Simulation summary

When Sn on the B site (site 2 of 3) in GaB3As3Sb (Pmm2) (substitution level 1/12) is calculated with PET-MAD-S 1.6 (machine-learned potential), the substitution energy is 1.12 eV. When a (100) slab of Ni2InSb (Pmn21) (3.8 Å thin film) is calculated with PBE, the work function is 4.11 eV. We ran PET-OMAD-S (machine-learned potential) on a (110) slab of ZrTiGe2Si2 (F222) (11.0 Å thin film) and found that its surface energy is 1.94 J/m2. When a neutral Sb-on-Al antisite in ordered AlAs0.25Sb0.75 (I-42m) (32-atom supercell, elemental reference states) is calculated with r2SCAN, the formation energy is 2.14 eV. When a (100) slab of niobium monoarsenide (NbAs) (I41md) (3.4 Å thin film) is calculated with PET-OMAD-S (machine-learned potential), the surface energy is 2.02 J/m2. When a (010) slab of ordered Hf0.25Zr0.75O2 (Immm) (10.4 Å thin film) is calculated with PBE, the surface energy is 1.01 J/m2. When a neutral Al-on-In antisite in ordered Al0.5In0.5N (R-3m) (28-atom supercell, elemental reference states) is calculated with r2SCAN+rVV10 (remark: doubtful: it includes the strain energy of another functional's geometry), the formation energy is -2.59 eV. In the lab, InAs (F-43m) shows a volume of 27.79 Å³/atom (diffraction). When WZ indium monoarsenide is calculated with SevenNet-l3i5 (machine-learned potential), the volume is 29.5 Å³/atom. In the lab, MgO (Fm-3m) shows an ionisation energy of 9.1 eV (UPS). We ran PBE+D2 on a (001) slab of B1 magnesium monoxide (12.6 Å thin film) and found that its ionization potential is 5.23 eV. We ran optB86b-vdW on H4MnO2BrCl (Cm) (remark: not the ground state; doubtful) and found that its hole mass (harmonic mean over directions) is 1.945 m_e. When the (100) surface of CdZn4Se5 (I-4m2) (8.2 Å film) is calculated with MACE-MPA-0+D3(BJ) (machine-learned potential), the surface energy is 0.52 J/m2. We ran PBEsol on cubic perovskite cesium cadmium tribromide (Pm-3m) and found that its electron effective mass is 0.14 m_e. We ran PET-MAD-S 1.6 (machine-learned potential) on WSeTe (R3m) (remark: doubtful: it includes the strain energy of another functional's geometry) and found that its formation energy is -0.30 eV/atom. We ran PBE+D3(BJ) on a two-dimensional (2D) nanosheet of β-divanadium pentoxide (P21/m) (number of layers: 1) and found that its mean distance to the nearest neighbour is 1.704 Å, its height between the outermost atoms is 7.108 Å, its lattice constant a is 3.549 Å and its lattice constant b is 6.288 Å. When a (001) slab of monoclinic nickel diphosphide (14.5 Å thin film) is calculated with PBE (remark: doubtful: it includes the strain energy of another functional's geometry), the surface energy is 1.60 J/m2. When Ga on the Ti site (site 1 of 3) in ordered Zr0.25Ti0.75O2 (Pm) (substitution level 1/6) is calculated with PBE, the net spin moment of the cell is 1 μB and the largest spin moment on one atom is 0.212 μB. When Bi on the Pb site in PbGeO4 (Cmmm) (substitution level 1/4) is calculated with PBE, the substitution energy is -0.35 eV. We ran r2SCAN on a (110) slab of tetragonal tungsten monoboride (4.4 Å thin film) and found that its density of states within about 0.4 eV of the Fermi level is 0.412 states/eV per atom. We ran PBEsol on the (001) surface of Ruddlesden-Popper Ba2SnO4 (I4/mmm) (13.3 Å film) and found that its electron affinity is 1.30 eV. We ran MACE-MPA-0+D3(BJ) (machine-learned potential) on a two-dimensional (2D) nanosheet of ScSbSe2Te (R3m) (number of layers: 1) and found that its formation energy is -0.84 eV/atom. We ran PBEsol on a (010) slab of Ga2Al3P3As2 (Cm) (7.8 Å thin film) and found that its ionization potential is 5.44 eV. When the neutral Li interstitial in ordered W0.5Mo0.5Te2 (P-6m2) (24-atom host supercell) is calculated with rev-vdW-DF2, the largest shift of a host atom is 0.139 Å. When In4ScAlAs5N (P3m1) is calculated with r2SCAN, the volume is 25.2 Å³/atom. We ran LDA on a sheet of CdCl2 (P-4m2) (1 layer) and found that its electron affinity is 4.06 eV.